[r²SCAN] CuGaZr [P63/mmc]: atomic volume = 16.5 Å³/atom
[r²SCAN] LaNiGe2 [Cmcm]: density of states within about 0.4 eV of the Fermi energy = 0.416 states/eV per atom
[HSEsol] LuHBr2 [P63/mmc]: calculated energy band gap = 4.52 eV
[r²SCAN] O4SiSn [I41/a]: optical transition energy (median) = 11.08 eV
[PBEsol] RuTi [P4/nmm]: atomic volume = 14.5 Å³/atom; vs experiment: RuTi (Pm-3m): volume = 14.42 Å³/atom (diffraction)
[PBEsol] GeO2V [R-3m]: calculated energy band gap = 0.00 eV
[PET-OMat-S (machine-learned potential)] AlGaSSe2 [Imm2], (1+1) SL: Debye temperature derived from elastic moduli = 258.6 K
[HSE06] GaHfInTi [P4mm]: formation enthalpy = -0.35 eV atom⁻¹
[vdW-DF2] Al2Ca2Ga2GeSn [Cmm2], (2+2) SL: atomic volume = 24.2 Å³/atom
[PET-MAD-S 1.6 (machine-learned potential)] Ge3MoSiW [Amm2], (1+1) SL: atomic volume = 14.6 Å³/atom
[PBEsol] CuAgSc2S4 [I-4], 1 + 1 superlattice: formation enthalpy = -1.13 eV atom⁻¹
[PBEsol] Nb2NiRu [Pmma], (4+4) SL: atomic volume = 14.6 Å³/atom
[r²SCAN] CrW4 [R-3m]: atomic volume = 15.1 Å³/atom
[r²SCAN] AgCu2Ta [I4/mmm]: atomic volume = 14.3 Å³/atom
[PBEsol] CeS4Zr [P4/mmm], (1+1) SL: atomic volume = 21.1 Å³/atom
[PBEsol] GeS4Si [I-4], (1+1) SL: G_VRH = 16.58 GPa, Young's modulus (Voigt–Reuss–Hill average) = 40.39 GPa, highest zone-center phonon frequency of the computed cell = 522.6 cm^-1, Poisson's ratio (Hill) = 0.218, longitudinal sound velocity vl (polycrystalline) = 4.042 km/s, vt (polycrystal) = 2.427 km/s
[r²SCAN] Co8IrRh [P21/m], (2+2) SL: magnetization M = 1.64 μB/atom
[SevenNet-l3i5 (machine-learned potential)] AlCoNiSi2 [P2/m], (1+1) SL: G_VRH = 43.15 GPa, Young's modulus (Voigt–Reuss–Hill average) = 118.3 GPa, Poisson's ratio (Hill) = 0.371, longitudinal sound velocity vl (polycrystalline) = 6.305 km/s, vt (polycrystal) = 2.852 km/s, Debye temperature derived from elastic moduli = 411.8 K
[HSE06] FeLiNbPb [F-43m]: density ρ = 10.31 g/cm3, mean NN distance = 2.668 Å, lattice parameter a = 6.160 Å, mean interatomic distance between iron and its 8 nearest neighbouring atoms = 2.668 Å
[r²SCAN] AgAuPt6 [P4/mmm], (3+3) SL: atomic volume = 15.7 Å³/atom
[LAK] CoS3V [P21/m]: density of states within about 0.4 eV of the Fermi energy = 0.429 states/eV per atom
[HSE06] CoFeSiZn [P4/mmm], (1+1) SL (remark: doubtful: it includes the strain energy of another functional's geometry): formation enthalpy = 0.13 eV atom⁻¹
[r²SCAN] GaHf2InTa2 [P2/c], (2+2) SL: density of states within about 0.4 eV of the Fermi energy = 0.620 states/eV per atom
[r²SCAN] CoCu6IrNiPt [Pm], (1+1) SL (remark: doubtful: it includes the strain energy of another functional's geometry): formation enthalpy = 0.00 eV atom⁻¹
[r²SCAN] chalcopyrite copper indium diselenide: lattice parameter a = 5.805 Å, cell length c = 11.67 Å, density ρ = 5.679 g/cm3, mean NN distance = 2.473 Å, mean interatomic distance between indium and its 4 nearest neighbouring atoms = 2.621 Å; vs experiment: a = 5.781, c = 11.642 Å, density = 5.77 g/cm³ (chalcopyrite)
[rev-vdW-DF2] BiGeSe [C2/m]: formation enthalpy = -0.05 eV atom⁻¹
[mBEEF] F2MgP2Sr2Zn [P-4m2], (1+1) SL: directionally averaged hole effective mass (harmonic mean) = 0.587 m₀, optical transition energy (median) = 5.163 eV
[HSE06] GaSi2Y [P4/mmm]: Debye temperature derived from elastic moduli = 368.5 K
[HSE06] GaInS2Sc4 [P-3m1], (2+2) SL: calculated energy band gap = 0.00 eV
[MACE-MPA-0 (machine-learned potential)] RhZr [Cmmm]: atomic volume = 18.0 Å³/atom; vs experiment: RhZr (Pm-3m): volume = 17.89 Å³/atom (diffraction)
[PBEsol+DMFT] Co4Ir2MoW [Amm2], (1+1) SL: largest local d moment surviving at long times in the paramagnet = 0.374 μ_B, largest unscreened (instantaneous) d-shell local moment = 1.771 μ_B, mass enhancement m*/m = 1.525
[HSE06] Hf2Al [Cmcm]: density of states within about 0.4 eV of the Fermi energy = 0.564 states/eV per atom